Calculations on Ta4Mo in R-3m with PET-OMat-S (machine-learned potential) yield a bulk modulus of 198 GPa.
Calculations on Sc2YAlN4 in P4mm with HSE yield a heat of formation of -1.67 eV atom⁻¹.
With r2SCAN+D3(BJ), we obtain for Bi3S3O2 in I4/mmm a volume per atom of 20.5 Å3/atom. Measurements on Bi3S3O2 (I4/mmm) find a volume of 20.31 Å³/atom (diffraction).
With r2SCAN+SOC, we obtain for Ca2CdSn in Fm-3m a volume per atom of 27.9 Å3/atom.
With r²SCAN, we obtain for Cu4SnSiS6 in Cm (remark: doubtful: the gap is so narrow that the bands may be crossed or inverted) a theoretical band gap Eg of 0.10 eV. Measurements on Cu2Sn0.5Si0.5S3 (alloy, Cc) find a band gap of 1.4 eV.
With AM05, we obtain for MnAl2TiO6 in R3 (+0.5% biaxial strain in the (0001) plane) (remark: not the ground state) a maximum atom-resolved spin moment of 4.447 μ_B.
With GGA-PBEsol, we obtain for Lu8AsP3Sb4 in I4/mmm (on the lattice of Sc8AsP3Sb4) a density of states N(E) averaged over approximately EF ± 0.4 eV of 0.143 states/eV per atom.
Calculations on MoNi2Ga in P4/mmm with HSE (remark: doubtful: it includes the strain energy of another functional's geometry) yield a heat of formation of -0.15 eV atom⁻¹.
With PET-OMat-S (machine-learned potential), we obtain for ZnH12TeO9 in R3 (at 3 GPa) a volume per atom of 8.5 Å3/atom.
With sX-LDA, we obtain for BaCaAg2As2 in P-3m1 a theoretical band gap Eg of 0.28 eV.
Calculations on Cr5B3 in I4/mcm (at 12 GPa) with MACE-MPA-0 (machine-learned potential) yield a volume per atom of 8.8 Å3/atom. Experimentally, Cr5B3 (I4/mcm) at ambient pressure has a volume of 9.91 Å³/atom (diffraction).
Calculations on TiWMn4 in F-43m with MACE-MPA-0 (machine-learned potential) (remark: without LO-TO splitting) yield a top zone-centre optical mode of 283 cm-1.
With HSE, we obtain for Mo2NbPtSe8 in P2/m (at 2 GPa) a theoretical band gap Eg of 0.00 eV.
Calculations on YNiAl4Ga2 in R-3m with PET-OMat-S (machine-learned potential) (remark: without LO-TO splitting) yield a top zone-centre optical mode of 283 cm-1.
With PET-OMat-S (machine-learned potential), we obtain for Pt3Co4Ge4 in P3m1 a heat of formation of -0.19 eV atom⁻¹.
Calculations on Ir3Te2 in R32 (on the lattice of Pt3Te2) with GGA-PBEsol yield a density of states N(E) averaged over approximately EF ± 0.2 eV of 0.799 states/eV per atom.
Calculations on C4H10N2Se4 in P21/c with rVV10 yield a heat of formation of -0.04 eV atom⁻¹.
With HSE, we obtain for NiAs-type beryllium selenide (at 8 GPa) a theoretical smallest direct gap of 3.425 eV and a harmonic mean of the directional hole effective masses of 0.377 m_e. When BeSe (zincblende, F-43m) at ambient pressure is measured, the smallest direct gap is 5.5 eV (direct gap at zone centre).
Calculations on CrFe4Ni3 in C2 with GGA-PBEsol (remark: doubtful) yield a volume per atom of 10.7 Å3/atom.
With HISS+SOC, we obtain for Ba2LuInAu2Te6 in C2/m a theoretical band gap Eg of 0.37 eV.
With MACE-MPA-0 (machine-learned potential), we obtain for Y3Ni4Pb4 in Immm a lowest zone-center optical phonon frequency (negative if imaginary) of -37.45 cm-1.
Calculations on PbMgS2 in I-42d with WC yield a me* of 0.50 m_e.
Calculations on TlSrF3 in Pm-3m with GGA-PBEsol (remark: doubtful: two programs disagree under PBEsol) yield a heat of formation of -2.90 eV atom⁻¹.
With r²SCAN, we obtain for CoPd in R-3m (at 10 GPa) a lattice constant a of 2.621 Å, a unit cell dimension c of 12.65 Å, a crystal density of 10.95 g cm⁻³, an average nearest-neighbor distance ⟨dNN⟩ of 2.595 Å and an average distance from the Pd site to its 12 nearest neighbors of 2.608 Å.